- Mg2ZnO3 (space group P4/nmm), +1.5% uniaxial strain along [100]: vdW-DF2 E_strain 1.519 meV/atom, axial stress under uniaxial loading (tensile positive) 3.347 GPa
- TiIr7 (space group Fm-3m, cubic): r2SCAN (remark: without LO-TO splitting) top zone-centre optical mode 214 cm^-1
- KSe4S4 (space group I-4, tetragonal): MS-B86bl V/N 39.9 Å³ per atom
- La2Pd2SnAs (space group P-6m2, hexagonal), at the lattice parameters of La2Pd2GeAs: r2SCAN average nearest-neighbour interatomic distance 2.743 angstrom, average nearest-neighbor distance at the 3-coordinate Sn site 2.522 angstrom
- Ba2H3Br (space group P-3m1, trigonal): r2SCAN static dielectric constant 10.5
- B2 nickel monoaluminide (space group Pm-3m, cubic), [110]–[001] shear strain: +4.5%: r2SCAN DOS near E_F (about ±0.2 eV) 0.405 states/eV per atom, average band velocity magnitude at E_F 7.166 10⁵ m/s, E_strain 10.56 meV/atom, shear stress τ 6.324 GPa
- LiSrP (space group P4/nmm, tetragonal): PET-MAD-S 1.6 (machine-learned potential) incompressibility 46 GPa
- TaNb2Sb3 (space group I41md): WC (remark: doubtful: it includes the strain energy of another functional's geometry) formation energy per atom -0.15 eV atom⁻¹
- half-Heusler TiRhSb (space group F-43m): HSE06 effective mass of electrons 0.98 m₀
- LiIrSe2 (space group R-3m, rhombohedral), biaxially strained by -1.5% in the (11-20) plane: r2SCAN (remark: without LO-TO splitting) top zone-centre optical mode 214 cm^-1
- Ca2RuRhGe2 (space group P-4m2, tetragonal): PET-OMat-S (machine-learned potential) elastic tensor component C44 30.01 GPa, Hill-averaged Poisson ratio 0.246, longitudinal sound speed in the polycrystalline material 4.499 km s⁻¹, transverse acoustic velocity v_T in polycrystalline form 2.612 km s⁻¹, Debye temperature derived from elastic moduli 313.6 K
- K2TeBr4 (space group I4/mmm, tetragonal), at the lattice parameters of K2TeI4: PBEsol average high-frequency dielectric constant 3.040, zero-frequency electronic refractive index (directional average) 1.744, linear birefringence (e-ray index minus o-ray index) -0.319
- LaAlSi2 (space group P-3m1): r2SCAN length of lattice vector a 4.171 angstrom, unit cell dimension c 11.54 angstrom, ρ 4.243 g/cc, average nearest-neighbour interatomic distance 2.644 angstrom; vs experiment: a = 4.196, c = 11.437 Å (diffraction)
- Ga7P3As2Sb2 (space group R3m, rhombohedral): HISS effective mass of electrons 0.15 m₀
- ordered Sn0.25Si0.25Ge0.5 (space group P-4m2, tetragonal), under biaxial strain of -2.25% in the (001) plane, other dimensions fixed: WC (remark: doubtful: the gap is so narrow that the bands may be crossed or inverted) theoretical minimum direct band gap 0.225 eV
- TiGaN2 (space group P4/mmm, tetragonal): LDA DOS near E_F (about ±0.4 eV) 0.333 states/eV per atom
- ordered CuAl0.5Ga0.5SeTe (space group C2, monoclinic): HSEsol+SOC longitudinal sound speed in the polycrystalline material 4.317 km s⁻¹, transverse acoustic velocity v_T in polycrystalline form 2.300 km s⁻¹, Debye temperature derived from elastic moduli 265.3 K
- Mg3TiRh4 (space group P4/mmm, tetragonal): MACE-MPA-0 (machine-learned potential) incompressibility 134 GPa
- LaAgSb (space group P-6m2, hexagonal): r2SCAN ρ 7.469 g/cc, average nearest-neighbour interatomic distance 2.947 angstrom, length of lattice vector a 4.659 angstrom, unit cell dimension c 4.358 angstrom, average nearest-neighbor distance at the 3-coordinate Ag site 2.690 angstrom
- zinc-blende gallium arsenide, [001] axis strained by +4.5%, remaining dimensions unchanged: SCAN theoretical minimum direct band gap 0.292 eV; vs experiment: unstrained GaAs (zincblende, F-43m): band gap 1.4 eV
- Ba3CuN2O (space group P4/mmm, tetragonal): HSE06 (remark: without LO-TO splitting) top zone-centre optical mode 644 cm^-1
- ordered AlP0.5Sb0.5 (space group Pmc21, orthorhombic), +2.4% uniaxial strain parallel to [001]: PBEsol (remark: doubtful) static dielectric constant 12.5
- MgSiP2 (space group Cm): PET-MAD-S 1.6 (machine-learned potential) formation energy per atom -0.46 eV atom⁻¹
- FePt2Ni (space group C2/m, monoclinic): MACE-MPA-0 (machine-learned potential) V/N 13.8 Å³ per atom
- Ta2RhAl3 (space group P63/mmc, hexagonal): HSE06 V/N 15.2 Å³ per atom
- Ba2CdB2O6 (space group C2/m, monoclinic), +3% uniaxial strain parallel to [010]: G0W0+BSE refractive index n at 589 nm with electron-hole interaction 1.876
- ordered SrAuP0.5As0.5 (space group P-6m2, hexagonal): PBEsol incompressibility 68 GPa
- Ni4BC (space group P4/mmm, tetragonal): PBEsol minimum optical phonon frequency ω_min at the Γ point (imaginary modes negative) 74.11 cm^-1
- Ca2AgY (space group P4mm, tetragonal): PBEsol formation energy per atom -0.12 eV atom⁻¹
- LaMg2Ag4 (space group I4/mmm, tetragonal): PBEsol bulk resistivity at room temperature 17.9 uOhm cm
- BeZnTe2 (space group Pmn21, orthorhombic), [001] axis strained by +2.4%, remaining dimensions unchanged: PBEsol (remark: without LO-TO splitting) top zone-centre optical mode 475 cm^-1
- NaSbSSe (space group R3m, rhombohedral), at the lattice parameters of NaIrSSe: DD-r2SCANH theoretical band-gap energy 1.15 eV